Computed values

With rVV10, we obtain for monoclinic Ga2Sb2SeTe5 (Cm) an average volume per atom of 34 Å³ per atom.
With DFT-r2SCAN, we obtain for BaIrCl6 (R-3m) a formation energy of -1.5 eV/atom.
Calculations on SbB4P3As2 (R3m) (at 6 GPa) with DFT (LDA) yield an average volume per atom of 14 Å³ per atom.
Calculations on monoclinic KO4Pd2Rb3 (Cm) with SevenNet-l3i5+D3(BJ) (machine-learned potential) yield a polycrystalline transverse sound velocity of 2.014 km s⁻¹ and a ΘD (elastic) of 257.3 K.
With DFT-PBEsol, we obtain for Ni2SiO4 (Fd-3m) a net magnetization of 0.6 μ_B/atom.
With HISS, we obtain for fluorite-type H2La (Fm-3m) a density of states within about 0.2 eV of the Fermi energy of 0.242 states/eV per atom and a mean carrier speed at the Fermi energy of 6.647 10⁵ m/s.
Calculations on orthorhombic B4MoNbTi2 (Amm2) with DFT-PBEsol yield a calculated energy gap of 0.0 eV.
With DFT-PBEsol, we obtain for hexagonal MoPZr (P-62m) an average volume per atom of 16 Å³ per atom.
In experiments on unstrained BaO2 (I4/mmm), the volume is 16.52 Å³/atom (diffraction). With DFT-HSE06, we obtain for tetragonal BaO2 (under biaxial strain of -4.5% in the (110) plane) an average volume per atom of 16 Å³ per atom.
Calculations on SnSi6C (P3m1) (at 15 GPa) with DFT-r2SCAN yield an average volume per atom of 17 Å³ per atom.
With DFT (LDA), we obtain for rock-salt GaTe (Fm-3m) a density of states within about 0.2 eV of the Fermi energy of 0.373 states/eV per atom and a mean carrier speed at the Fermi energy of 12.11 10⁵ m/s.
Calculations on hexagonal AuC2InTi4 (P-6m2) with AM05 (remark: doubtful: the average over energy may be far from the value at the Fermi level itself, and can even change the other way) yield a density of states within about 0.2 eV of the Fermi energy of 0.678 states/eV per atom.
With MACE-MPA-0 (machine-learned potential), we obtain for rhombohedral CoF6Ga (R-3) a G_VRH of 42.24 GPa, an E_Hill of 95.30 GPa, an elastic stiffness c11 of 91.30 GPa, an elastic stiffness c12 of -1.59 GPa, an elastic stiffness c13 of 28.82 GPa and an elastic stiffness c33 of 97.49 GPa.
Calculations on hexagonal CuScSi (P63/mmc) (under biaxial strain of +0.8% in the (0001) plane) with DFT-r2SCAN yield a calculated energy gap of 0.0 eV.
Calculations on tetragonal AuCuGe2La (I-4m2) with DFT-PBEsol (remark: without LO-TO splitting) yield a top zone-centre optical mode of 246 cm⁻¹.
With DFT-HSE06, we obtain for hexagonal C2GaGeV4 (P-6m2) a calculated energy gap of 0.0 eV.
With DFT-PBEsol, we obtain for Hf2Ti2As (P-3m1) a G_VRH of 32.69 GPa, an E_Hill of 89.23 GPa, an elastic stiffness c11 of 142.6 GPa, an elastic stiffness c12 of 91.13 GPa, an elastic stiffness c13 of 85.85 GPa and an elastic stiffness c33 of 183.4 GPa.
Calculations on Mg2Hg4Se5S (Cm) with DFT-r2SCAN yield a calculated direct band gap of 0.703 eV.
Calculations on orthorhombic Au4MnTi (Cmmm) with r2SCAN+rVV10 yield a calculated energy gap of 0.0 eV.
Calculations on hexagonal AgGa2PdTi2 (P-6m2) (external pressure of 12 GPa) with DFT-r2SCAN yield an average volume per atom of 15 Å³ per atom.
Calculations on hexagonal Cu3MgNi2 (P6/mmm) with AM05 yield an average volume per atom of 13 Å³ per atom.
With HISS, we obtain for monoclinic LiLu2O6Ru (P21/c) (in the LiLa2RuO6 lattice) (remark: doubtful: differences from other cells or methods may come from unequal k-meshes, smearings or other settings) a maximum site-projected spin moment of 2.015 μ_B.
With DFT-HSE06, we obtain for CoCuAu8 (Cmmm) (remark: not the ground state; doubtful) an average volume per atom of 17 Å³ per atom.
Calculations on tetragonal KSr3Zn2 (P4mm) with optB88-vdW yield an average volume per atom of 38 Å³ per atom.